compound & symmetry & case & theory & remark & result & experiment \\
\hline
hexagonal N2 Ta1 W1 & P$\bar{6}$ & - & LDA & doubtful: it includes the strain energy of another functional's geometry & energy of formation -0.92 eV per atom & - \\
tetragonal Ca2 Cl2 O2 Zn1 & I4/mmm & - & r2SCAN & - & calculated smallest direct gap 3.675 eV & - \\
orthorhombic Ge1 Si1 Ti2 & Pmmm & -3% uniaxial strain along [001] & PBEsol & - & lattice constant a 3.667 Å; lattice constant b 3.792 Å; lattice constant c 4.231 Å; density 5.545 g/cm³; mean distance to the nearest neighbour 2.637 Å; shortest distance from Ge to its first shell of neighbours 2.637 Å & - \\
hexagonal Nb1 Ni1 S4 & P$\bar{6}$m2 & - & r2SCAN+rVV10 & - & density of states within about 0.2 eV of the Fermi level 0.509 states/eV per atom & - \\
cubic Au & Fm$\bar{3}$m & - & revTPSS & - & volume 17.0 Å³ per atom & volume 16.96 Å³/atom (diffraction) \\
Ta2NbCN2 & Pm & - & LDA & - & density of states within about 0.2 eV of the Fermi level 0.223 states/eV per atom & - \\
cubic Al1 Cu1 Ni1 & F$\bar{4}$3m & on the lattice of PtCuAl & RPBE & - & density of states within about 0.2 eV of the Fermi level 0.638 states/eV per atom; mean Fermi velocity 6.280 10⁵ m/s; largest spin moment on one atom 0.000 μB & - \\
rhombohedral Al1 Ga2 In1 O6 & R3 & -0.5% biaxial strain in the (0001) plane & PW91 & - & mean electron mass 0.23 electron masses & - \\